{"compound": "tetragonal Cs3MgCl5", "space_group": "I4/mcm", "method": "r2SCAN+rVV10", "density [g/cm³]": 3.28, "energy above competing phases [meV/atom]": 17, "cohesive energy [eV/atom]": 3.52}
{"compound": "cubic LuYMn4", "space_group": "F-43m", "method": "r2SCAN meta-GGA", "largest atomic moment [μB]": 3.82, "magnetisation [T]": 0.00, "size of the spin polarisation at Fermi level [%]": 0.0, "lead of parallel spins over the best other order [meV per magnetic atom]": -278}
{"compound": "trigonal Ba7Al13", "space_group": "P-3m1", "method": "r2SCAN meta-GGA", "net moment [μB per atom]": 0.0}
{"compound": "orthorhombic ZrCuZn", "space_group": "Imma", "method": "r2SCAN meta-GGA", "volume [Å³ per atom]": 16}
{"compound": "orthorhombic Hg2OF2", "space_group": "Cmcm", "method": "HSE06 hybrid DFT", "theoretical band gap [eV]": 1.4}
{"compound": "tetragonal Gd2Bi", "space_group": "I4/mmm", "method": "r2SCAN meta-GGA", "largest atomic moment [μB]": 7.68, "magnetisation [T]": 2.04, "size of the spin polarisation at Fermi level [%]": 23, "lead of parallel spins over the best other order [meV per magnetic atom]": 68}
{"compound": "monoclinic Na3BO3", "space_group": "P2_1/m", "method": "r2SCAN meta-GGA", "volume [Å³ per atom]": 13, "expt.": "Na3BO3 (P21/c): volume 12.18 Å³/atom (diffraction)"}
{"compound": "tetragonal DyNi4B4", "space_group": "P4_2/nmc", "method": "DFT (PBE)", "bulk modulus [GPa]": 209}
{"compound": "trigonal Li3Cr5Te8", "space_group": "P-3m1", "method": "DFT (PBE)", "net moment [μB per atom]": 1.1}
{"compound": "triclinic Tl2MnO3", "space_group": "P1", "method": "r2SCAN+U", "energy of formation [eV per atom]": -1.3}
{"compound": "tetragonal UCu2Ge2", "space_group": "I4/mmm", "method": "r2SCAN meta-GGA", "energy of formation [eV per atom]": -0.3}
{"compound": "cubic MnF2", "space_group": "Fd-3m", "method": "r2SCAN+U", "density [g/cm³]": 1.58, "energy above competing phases [meV/atom]": 234, "expt.": "MnF2 (rutile, P42/mnm): density 3.922 g/cm³ (298 K, X-ray density)"}
{"compound": "orthorhombic TlLaThS4", "space_group": "I2_12_12_1", "method": "r2SCAN+rVV10", "bulk modulus [GPa]": 73}
{"compound": "trigonal SrMnTeO6", "space_group": "P312", "system": "element: Li", "method": "the filling of voids (a learned potential's choice of filling)", "Li atoms taken up per formula unit": 1}
{"compound": "cubic TcRhSi2", "space_group": "Fm-3m", "method": "r2SCAN meta-GGA", "net moment [μB per atom]": 0.0}
{"compound": "orthorhombic RbPbF3", "space_group": "Pnma", "method": "r2SCAN meta-GGA", "energy of formation [eV per atom]": -2.7}
{"compound": "rhombohedral ZnCoSe2", "space_group": "R3m", "method": "HSE06 hybrid DFT", "theoretical least direct gap [eV]": 2.45}
{"compound": "CaFeO2", "space_group": "I41/amd", "method": "r2SCAN+U", "net moment [μB per atom]": 0.0}
{"compound": "monoclinic MnGeO3", "method": "r2SCAN meta-GGA", "energy of formation [eV per atom]": -1.9}
{"compound": "tetragonal Ca2BeN2", "space_group": "I4/mmm", "method": "r2SCAN meta-GGA", "density [g/cm³]": 2.69, "energy above competing phases [meV/atom]": -31, "cohesive energy [eV/atom]": 4.65}
{"compound": "trigonal GdMnBr", "space_group": "P-3m1", "method": "DFT (PBE)", "volume [Å³ per atom]": 27}
{"compound": "trigonal Ni2Ga3Bi", "space_group": "P-3m1", "system": "without spin polarization", "method": "r2SCAN meta-GGA", "energy of formation [eV per atom]": -0.3}
{"compound": "cubic MgCr2O4", "space_group": "Fd-3m", "method": "DFT (PBE)", "density [g/cm³]": 4.33, "energy above competing phases [meV/atom]": -43, "cohesive energy [eV/atom]": 5.40, "expt.": "density 4.415 g/cm³ (magnesiochromite, X-ray density)"}
{"compound": "monoclinic HfZr2I6", "space_group": "C2/m", "method": "HSE06 hybrid DFT", "theoretical band gap [eV]": 0.6}
{"compound": "tetragonal Ba2WMoO6", "space_group": "I4/mmm", "method": "r2SCAN+U", "shear modulus [GPa]": 91.5, "Young's modulus [GPa]": 232}
{"compound": "monoclinic NaVO(PO4)", "space_group": "Cc", "method": "a test of r2SCAN's magnetic order (no splitting calculated)", "mean altermagnetic splitting in HSE06 [eV]": 0.000}
{"compound": "rhombohedral Ca3FeIrO6", "space_group": "R-3c", "method": "r2SCAN meta-GGA", "net moment [μB per atom]": 0.0}
{"compound": "orthorhombic BaCu5Ge3", "space_group": "Cmcm", "method": "r2SCAN meta-GGA", "energy of formation [eV per atom]": -0.2}
{"compound": "hexagonal Al(CO3)F", "space_group": "P-62c", "method": "r2SCAN meta-GGA", "theoretical least direct gap [eV]": 7.34}
{"compound": "trigonal Li2MoN2", "space_group": "P-3m1", "method": "HSE06 hybrid DFT", "volume [Å³ per atom]": 9}
{"compound": "monoclinic Eu2TiO5", "space_group": "P2_1/m", "method": "r2SCAN meta-GGA", "density [g/cm³]": 6.39, "cohesive energy [eV/atom]": 6.20}
{"compound": "trigonal CsTlHfF6", "space_group": "P3m1", "method": "PBEsol, harmonic", "lowest optical phonon at Γ (negative if imaginary) by PBEsol [cm⁻¹]": 22, "highest phonon at Γ without the LO shift by PBEsol [cm⁻¹]": 573, "lowest phonon among the waves that double the cell (negative if imaginary) by PBEsol [cm⁻¹]": 9, "top of the phonon spectrum by PBEsol [cm⁻¹]": 575}